Calculated properties

## Ba3Sr2Ti5O15 [C2/m, #12]
DFT-LDA results
high-frequency relative permittivity: 6.56

## Dy2S3 [Pnma]
BLYP results
remark: 4f levels left out
calculated band-gap energy: 0.84 eV
lab value: band gap = 1.77 eV (orthorhombic)

## Ca3ZrSi2O9 [P2_1/c, #14]
r2SCAN+D3 results
volume: 12.9 A^3/atom
lab value: volume = 13.05 Å³/atom (diffraction)

## CsCl-type TmAu [Pm-3m, #221]
r2SCANh results
formation energy per atom: -0.96 eV per atom

## AgBiP2Se6 [R-3, #148], geometry: r2SCAN-rVV10
G₀W₀@r2SCAN results
calculated band-gap energy: 2.22 eV
lab value: band gap = 1.44 eV (single crystal, optical transmission)

## braunite (Mn7SiO12)
r2SCAN+D4 results
Mn spin moment: 4.09 μB

## USi3 (uranium trisilicide) [Pm-3m, #221]
rev-vdW-DF2 results
U spin moment: 0.00 μB

## YNi2B2C (yttrium nickel borocarbide) [I4/mmm, #139]
rev-vdW-DF2 results
stiffness matrix element C33: 273 GPa
stiffness matrix element C44: 62.4 GPa
stiffness matrix element C66: 130 GPa
lab value: C33 = 261 GPa (single crystal, 300 K, resonant ultrasound spectroscopy), C44 = 67 GPa (single crystal, 300 K, ultrasonic time of flight), C66 = 140 GPa (77 K, ultrasonic phase method)

## SrCrO4 [P21/c]
BLYP results
calculated E_g (direct): 2.71 eV

## rock-salt RbF [Fm-3m]
optB88-vdW results
calculated E_g (direct): 5.77 eV
lab value: band gap = 10.5 eV (rocksalt, 80 K, direct, Γ15(3/2)-Γ1 interband threshold, optical absorption)

## CrS [C2/c]
BLYP results
volume: 17.8 A^3/atom
lab value: CrS (P63/mmc): volume = 14.81 Å³/atom (diffraction)

## celestine (strontium sulfate)
AM05 results
volume: 13.0 A^3/atom
lab value: volume = 12.79 Å³/atom (diffraction)

## 1T-TiSe2 [P-3m1]
HSE06 hybrid DFT results
calculated band-gap energy: 0.07 eV
lab value: band gap = 0.07 eV

## GdPt2 [Fd-3m, #227]
optB88-vdW results
Gd spin moment: 6.92 μB

## γ-Si3N4 [Fd-3m]
SCAN results
formation energy per atom: -1.14 eV per atom
lab value: formation enthalpy = -776 kJ/mol (powder, oxide melt drop solution calorimetry)

## calcite-type cadmium carbonate
r2SCAN0 results
cell length a: 4.910 Å
unit-cell edge length c: 16.274 Å
lab value: a = 4.923, c = 16.287 Å (calcite type)

## NiPS3 (nickel phosphorus trisulfide) [C2/m, #12]
r2SCAN0 results
volume: 19.8 A^3/atom

## B6O [R-3m]
r2SCAN+rVV10 results
stiffness matrix element C33: 485 GPa
stiffness matrix element C44: 187 GPa
stiffness matrix element C66: 244 GPa

## stannite-type copper cadmium tin selenide
DFT (PBE) results
calculated band-gap energy: 0.00 eV
lab value: band gap = 0.94 eV (stannite, 300 K, direct, average or recommended value)

## monoclinic gallium(III) sulfide [Cc, #9]
DFT (PBEsol) results
ω_max(Γ) with LO-TO splitting: 419 cm^-1
lab value: Ga2S3 (γ, F-43m): zone-centre LO phonon = 10.8 THz (298 K, infrared reflectivity)

## monoclinic tungsten(VI) oxide [P2_1/c, #14], r2SCAN-optimized structure
PBE0 results
calculated E_g (direct): 3.67 eV
lab value: smallest direct gap = 3.5 eV (direct optical gap, photoelectrochemical)

## FeB-type hafnium monosilicide [Pnma, #62]
DFT-LDA results
cell length a: 6.777 Å
unit-cell parameter b: 3.722 Å
unit-cell edge length c: 5.165 Å
lab value: a = 6.889, b = 3.772, c = 5.223 Å (diffraction, on the paper's own axes)

## K2Mo2O7 (potassium dimolybdate) [P-1, #2], at the r2SCAN+D4 geometry
r2SCAN meta-GGA results
remark: of the electrons alone, at long wavelengths
real part of the refractive index: 1.79
birefringence Δn: 0.223

## Be3Mn4Si3O12S [P-43n]
optB86b-vdW results
cell length a: 8.263 Å
lab value: a = 8.294 Å (helvine)